At the a Pourbaix diagram (r2SCAN, with tabulated energies of ions and oxides) level, Li₁₅Cu₈Si₈ in F4̄3m (pH: 7) shows an energy above the Pourbaix hull at pH = 7 and E = 0 V of 2.23 eV per atom, a fraction of atoms, not counting oxygen and hydrogen, that pass into solution or the gas phase at pH 7 and a potential of 0 V of 74 % and a volume ratio of oxygen-containing solid products to the parent phase at pH 7 and 0 V of 0.0.